Calculated properties

CrAlH6 (R-3) was studied in BEEF-vdW, where its volume equals 9 Å³/atom.
Within MACE-MPA-0 (machine-learned potential), CoCu2Sn2 (P3m1) (under an applied pressure of 16 GPa) (remark: without LO-TO splitting) is found to have a highest Γ-point phonon frequency of 277 1/cm.
Within vdW-DF, CaNb2O6 (C2/m) is found to have a conduction-band effective mass of 1.27 m0.
Measurements on TlAgTe (Pnma) find a volume of 27.44 Å³/atom (diffraction). Within rSCAN, TlAgTe (P-6m2) is found to have a volume of 31 Å³/atom.
HgTeSe2 (C2/m) was studied in rVV10, where its volume equals 29 Å³/atom.
Within HISS, TiSn3S3Se5 (P3m1) (+1.6% strain applied along the [1-100] axis) (remark: doubtful: the cells may differ in a second way, such as a distortion that only some of them made, so their differences needn't come from the stated change) is found to have a calculated direct gap E_g,dir of 1.417 eV.
SrPd2Al3 (P6/mmm) was studied in DFT-PBEsol, where its volume equals 19 Å³/atom.
Within DFT-HSE06, La3YO8 (Cm) is found to have a calculated band gap E_g of 4.4 eV.